Computed values

formula & space group & case & method & result & observed \\
\hline
Hf$_2$TiMoSi$_4$ & Pm, monoclinic & - & DFT (r2SCAN) & cell length a 5.075 angstrom; cell parameter along the b axis 3.716 angstrom; unit-cell parameter c 6.640 angstrom; crystal density 8.133 g/cm³; average nearest-neighbor distance ⟨d$_{NN}$⟩ 2.510 angstrom; angle between the a and c axes of the conventional cell 90.58 ° & - \\
Na$_3$Ag$_3$NiO$_4$ & P6$_3$mc, hexagonal & - & DFT (r2SCAN) & largest local magnetic moment (spin contribution) 1.770 μB & - \\
thortveitite-type Zn$_2$V$_2$O$_7$ & - & - & DFT-PBEsol & calculated lowest direct band-gap energy E$_{dir}$ 2.434 eV & - \\
HfGeN$_2$ & P4/mmm, tetragonal & - & DFT-PBEsol & average volume per atom 12 Å^3/atom & - \\
Ta$_2$Ir$_3$Pt$_3$B$_2$ & P4mm, tetragonal & - & DFT-PBE & DOS within ~0.2 eV of E$_F$ 0.363 states/eV per atom & - \\
SnSiO$_4$ & R-3m, rhombohedral & - & rigid-ion Morse (force field) & polycrystalline shear modulus in the Voigt-Reuss-Hill approximation 26.57 GPa; modulus of elasticity (Hill average) 72.72 GPa; elastic constant C$_{11}$ 125.4 GPa; elastic constant C$_{12}$ 59.48 GPa; elastic constant C$_{13}$ 70.16 GPa; elastic constant C$_{33}$ 202.3 GPa & - \\
B2 AuZn & Pm-3m, cubic & - & DFT-PBEsol & DOS within ~0.2 eV of E$_F$ 0.231 states/eV per atom; mean carrier speed at the Fermi energy 14.83 10⁵ m/s; melting temperature T$_m$ 845.2 K & melting point = 760 °C \\
Cu$_4$Al$_3$ & C2/m, monoclinic & +2% biaxial strain in the (001) plane & DFT (r2SCAN) & average volume per atom 13 Å^3/atom & - \\
Ce$_2$YScO$_6$ & P3m1, trigonal & at 6 GPa & DFT-PBE & magnetic moment 0.2 Bohr magnetons per atom & - \\
InN & P6$_3$/mmc, hexagonal & - & DFT (LDA) & average volume per atom 13 Å^3/atom & InN (P63mc): volume = 15.39 Å³/atom (diffraction) \\
chalcopyrite ZnGeP2 & I-42d & - & DFT (r2SCAN) & conduction-band effective mass 0.36 m_e & - \\
La$_2$TiMnO$_6$ & Fm-3m, cubic & - & DFT-PBE & calculated band gap 0.0 eV & - \\